Within DFT (r2SCAN), Ti5WRu4 (P4/mmm) is found to have an elastic constant C33 of 402.9 GPa, an elastic constant C44 of 92.93 GPa, a Poisson's ratio (Hill average) of 0.293, a longitudinal speed of sound in a polycrystal of 6.251 km/s, a transverse speed of sound in a polycrystal of 3.380 km/s and an elastic Debye temperature of 458.3 K.
Within DFT-PBEsol, YTiNi (Pnma) (with the lattice vectors of ScTiNi) is found to have an elastic Debye temperature of 298.1 K.
Cr3PtN (P-4m2) was studied in DFT (r2SCAN), where its density of states within about 0.4 eV of the Fermi level equals 0.677 states/eV per atom, its largest spin moment on one atom equals 2.637 μB and its orbital moment of the most magnetic element equals -0.010 μB.
Within DFT (r2SCAN), ScMnPb (P4/nmm) (on the lattice of ScMnGe) (remark: doubtful) is found to have an orbital moment of the most magnetic element of 0.022 μB.
Within hybrid DFT (HSE06), Y4CNS2 (P2/m) (under biaxial strain of +1.6% in the (001) plane, other dimensions fixed) is found to have a calculated band gap of 0.00 eV.
Ni2CuSn (Fm-3m) (-1% (111) biaxial strain) was studied in hybrid DFT (HSE06), where its volume equals 12.8 Å³/atom. In experiments on unstrained Ni2CuSn (Fm-3m), the volume is 13.05 Å³/atom (diffraction).
Within r2SCAN+rVV10, Sc5Pt4Li (P4/mmm) (-2.4% (001) biaxial strain) is found to have a density of states within about 0.2 eV of the Fermi level of 0.718 states/eV per atom.
Mn2Fe5Co3 (P2/m) was studied in PBEsol+SOC (remark: doubtful), where its density of states within about 0.2 eV of the Fermi level equals 1.389 states/eV per atom, its largest spin moment on one atom equals 1.881 μB and its largest orbital moment on one atom, in size equals 0.052 μB.
C10H16N4O4 (P2_1/c) was studied in optPBE-vdW, where its lowest optical phonon at the zone centre (negative if imaginary) equals 22.06 cm⁻¹.
Within DFT-PBEsol, TaO2 (tantalum dioxide) (I4_1/a) (shear strain of +4.5% between the [110] and [001] directions) is found to have a lowest optical phonon at the zone centre (negative if imaginary) of 46.07 cm⁻¹.
Within WC, TiCoRhSi (Cmmm) (+1% biaxial strain in the (001) plane) is found to have a density of states within about 0.4 eV of the Fermi level of 0.659 states/eV per atom.
Within DFT (r2SCAN), Pd2CdIn5 (Amm2) (at 1 GPa) is found to have a lattice constant a of 8.749 Å, a lattice constant b of 3.899 Å, a lattice constant c of 9.901 Å, a density of 8.844 g/cm³, a mean distance to the nearest neighbour of 2.795 Å and a shortest distance from Cd to its first shell of neighbours of 2.838 Å.
Within DFT (LDA), WVS2Se2 (P-6m2) is found to have a calculated band gap of 0.00 eV.
Within DFT (r2SCAN), CsCl-type CuTi is found to have a net moment of 0.47 μB/atom.
Ti2CoAl5 (C2/m) was studied in hybrid DFT (HSE06), where its volume equals 14.9 Å³/atom.
BaCo2Si (P63/mmc) (-2.4% biaxial strain in the (0001) plane) was studied in hybrid DFT (HSE06), where its density of states within about 0.2 eV of the Fermi level equals 0.269 states/eV per atom, its spin polarisation near the Fermi level equals -12.44 % and its largest spin moment on one atom equals 1.792 μB.
Within r2SCANh, C6H10N2O4 (Ibam) (at 1.5 GPa) is found to have a calculated smallest direct gap of 2.295 eV.
TiMo (C2/m) was studied in HSEsol, where its volume equals 15.4 Å³/atom.
Al3B4P5As2 (Imm2) was studied in DFT (r2SCAN), where its volume equals 15.7 Å³/atom.
Within BEEF-vdW, RhNiAgIr3 (Amm2) is found to have a volume of 14.8 Å³/atom.
Within MACE-MPA-0 (machine-learned potential), Cs2NiTe2 (C2/m) (remark: without LO-TO splitting) is found to have a top optical phonon of 219 cm-1.
PdS2F2 (P-1) was studied in r2SCAN+rVV10, where its hole mass (harmonic mean over directions) equals 1.150 m_e.
Within PET-OMat-S (machine-learned potential), ordered In0.2Ga0.4Al0.4P (I-4m2) is found to have a bulk modulus of 75 GPa.
Within hybrid DFT (HSE06), Co4FePtNi12 (P-1) (+1% strain applied along the [100] axis) is found to have a density of states within about 0.4 eV of the Fermi level of 0.263 states/eV per atom, a spin polarisation near the Fermi level of -20.63 % and a largest spin moment on one atom of 3.344 μB.
Within hybrid DFT (HSE06), La2CdPtO6 (R-3) is found to have a calculated band gap of 3.47 eV.
Within DFT (r2SCAN), CoAg5 (Cmmm) (remark: not the ground state) is found to have a density of 10.02 g/cm³, a mean distance to the nearest neighbour of 2.806 Å, a lattice constant a of 3.912 Å, a lattice constant b of 12.32 Å, a lattice constant c of 4.117 Å and a mean distance from the Co site to its 12 nearest neighbours of 2.841 Å.
Within PET-OMat-S (machine-learned potential), NdPt2Zn3 (P6/mmm) (remark: without LO-TO splitting) is found to have a top optical phonon of 225 cm-1.
Within vdW-DF2, Zr6GaP2 (P-62m) (remark: doubtful: the average over energy may be far from the value at the Fermi level itself, and can even change the other way) is found to have a density of states within about 0.2 eV of the Fermi level of 0.412 states/eV per atom.
Mg3Pt3Zn2 (Immm) was studied in hybrid DFT (HSE06) (remark: doubtful: it includes the strain energy of another functional's geometry), where its energy of formation equals -0.78 eV/atom.
Within hybrid DFT (HSE06), RuPt (Pm-3m) is found to have a volume of 14.5 Å³/atom.
VNbTiRu3 (P4mm) was studied in DFT-PBEsol, where its energy of formation equals -0.39 eV/atom.
Ta5VCr2 (I4/mmm) (+4.5% (110) biaxial strain) was studied in DFT-PBEsol, where its density of states within about 0.2 eV of the Fermi level equals 1.177 states/eV per atom, its energy relative to the unstrained cell equals 48.55 meV/atom and its mean in-plane stress, positive in tension equals 11.87 GPa.